Simulation summary

r²SCAN predicts that BeFe3Ta2 (#166) has a volume of 12.7 Å³/atom.
Measurements on SnSe (Fm-3m) find a volume of 27.27 Å³/atom (diffraction). r²SCAN+rVV10 gives rock salt tin monoselenide a volume of 26.8 Å³/atom.
Measurements on Li2SO4 (P21/c) find a volume of 11.70 Å³/atom (diffraction). r²SCAN+rVV10 gives β-lithium sulfate (#14) a volume of 11.4 Å³/atom.
r²SCAN gives Ga2GeN4Zn (#121) a volume of 11.3 Å³/atom.
r²SCAN gives Pt6Si5 (#11) a volume of 15.3 Å³/atom.
Measurements on AgGaTe2 (I-42d) find a volume of 29.51 Å³/atom (diffraction). HSE gives chalcopyrite silver gallium telluride a volume of 30.9 Å³/atom.
Experimentally, CdGa2S4 (I-4) has a volume of 22.37 Å³/atom (diffraction). HSE predicts that defect chalcopyrite cadmium thiogallate has a volume of 23.1 Å³/atom.
r²SCAN predicts that Ba2PdSr3 (#71) has a volume of 51.0 Å³/atom.
r²SCAN gives Cu4Ge2Hf3 (#189) a volume of 15.3 Å³/atom.
r²SCAN gives HRh6Ti2 (#225) a volume of 12.6 Å³/atom.
r²SCAN gives V13Re2 (P-1) a volume of 13.4 Å³/atom.
r²SCAN+rVV10 gives AsCaLi (#62) a volume of 20.2 Å³/atom.
r²SCAN+rVV10 predicts that CrS3Si (#148) has a volume of 18.9 Å³/atom.
r²SCAN+U gives Cu5Cr2O10 (P-1) a volume of 11.8 Å³/atom.
optB86b-vdW gives Cd2LaPd (#63) a volume of 22.9 Å³/atom.
HSE gives sodium dimolybdate (#64) a volume of 14.5 Å³/atom.